r²SCAN predicts that intermetallic MoRu3 in P63/mmc (remark: without LO-TO splitting) has a highest-frequency Γ mode without LO–TO splitting of 238 cm⁻¹.
r²SCAN predicts that intermetallic Rh3PdGa2 in P-3m1 (remark: without LO-TO splitting) has a highest-frequency Γ mode without LO–TO splitting of 251 cm⁻¹.
HSE predicts that LaPtSi in I41md (-0.5% biaxial strain in the (001) plane) (remark: without LO-TO splitting) has a highest-frequency Γ mode without LO–TO splitting of 326 cm⁻¹.
SevenNet-l3i5 (machine-learned potential) gives zinc hafnium oxide (ZnHfO3) in R-3 (remark: without LO-TO splitting) a highest-frequency Γ mode without LO–TO splitting of 634 cm⁻¹.
r²SCAN+D3(BJ) predicts that I8BrCl3 in P1 (-2.25% biaxial strain in the (100) plane) (remark: without LO-TO splitting) has a highest-frequency Γ mode without LO–TO splitting of 313 cm⁻¹.
GGA-PBEsol predicts that tantalum ruthenium silicide (TaRuSi) in Cmcm (remark: without LO-TO splitting) has a highest-frequency Γ mode without LO–TO splitting of 464 cm⁻¹.
PET-OMat-S (machine-learned potential) predicts that TaRh2B4 in Immm (remark: without LO-TO splitting) has a highest-frequency Γ mode without LO–TO splitting of 714 cm⁻¹.
HSE predicts that intermetallic MgPd5 in Cmmm (-1.2% biaxial strain in the (001) plane) (remark: without LO-TO splitting) has a highest-frequency Γ mode without LO–TO splitting of 259 cm⁻¹.
In experiments on AlN (F-43m), the highest zone-centre phonon is 646 cm⁻¹ (film, infrared spectroscopic ellipsometry). r²SCAN predicts that aluminum nitride (AlN) (remark: without LO-TO splitting) has a highest-frequency Γ mode without LO–TO splitting of 742 cm⁻¹.
GGA-PBEsol predicts that TiFe2Co2Au in Imm2 (+1% biaxial strain in the (001) plane) (remark: doubtful; without LO-TO splitting) has a highest-frequency Γ mode without LO–TO splitting of 352 cm⁻¹.
r²SCAN predicts that V4W in I4/m (remark: without LO-TO splitting) has a highest-frequency Γ mode without LO–TO splitting of 264 cm⁻¹.
SevenNet-0 (machine-learned potential) gives K3O4Br in I4/mmm (remark: without LO-TO splitting) a highest-frequency Γ mode without LO–TO splitting of 1179 cm⁻¹.
GGA-PBEsol predicts that titanium tungsten phosphide (TiWP2) in P-3m1 (remark: without LO-TO splitting) has a highest-frequency Γ mode without LO–TO splitting of 428 cm⁻¹.
GGA-PBEsol gives cesium gold chloride (Cs5AuCl4) in I4/mmm (remark: without LO-TO splitting) a highest-frequency Γ mode without LO–TO splitting of 135 cm⁻¹.
r²SCAN+D3(BJ)-ATM predicts that Rb2Cu2SSe in Amm2 (remark: without LO-TO splitting) has a highest-frequency Γ mode without LO–TO splitting of 409 cm⁻¹.
PET-OMat-S (machine-learned potential) gives YSbV2O8 in I-4m2 (remark: without LO-TO splitting) a highest-frequency Γ mode without LO–TO splitting of 849 cm⁻¹.
Stillinger-Weber (force field) gives Cd4S2SeTe in I-42m (remark: without LO-TO splitting) a highest-frequency Γ mode without LO–TO splitting of 365 cm⁻¹.
r²SCAN predicts that tetragonal AgInS2 (+1.5% shear strain between [100] and [001]) (remark: without LO-TO splitting) has a highest-frequency Γ mode without LO–TO splitting of 324 cm⁻¹.
GGA-PBEsol gives Ti4C2AsP in P-6m2 (remark: without LO-TO splitting) a highest-frequency Γ mode without LO–TO splitting of 596 cm⁻¹.
HSE gives Pt2Mo-type VNi2 in Immm (+3% uniaxial strain along [001], other dimensions held) (remark: without LO-TO splitting) a highest-frequency Γ mode without LO–TO splitting of 269 cm⁻¹.
EAM (force field) gives 4H-Ag in P63/mmc (+2% biaxial strain in the (0001) plane) (remark: without LO-TO splitting) a highest-frequency Γ mode without LO–TO splitting of 172 cm⁻¹.
PET-OMAD-S (machine-learned potential) gives intermetallic RhZr2 in I4/mcm (remark: without LO-TO splitting) a highest-frequency Γ mode without LO–TO splitting of 201 cm⁻¹.
r²SCAN predicts that beryllium mercury zinc telluride (BeHg2ZnTe4) in R3m (remark: without LO-TO splitting) has a highest-frequency Γ mode without LO–TO splitting of 458 cm⁻¹.
GGA-PBEsol gives ordered Zr0.5Ti0.5C in P-3m1 (remark: without LO-TO splitting) a highest-frequency Γ mode without LO–TO splitting of 683 cm⁻¹.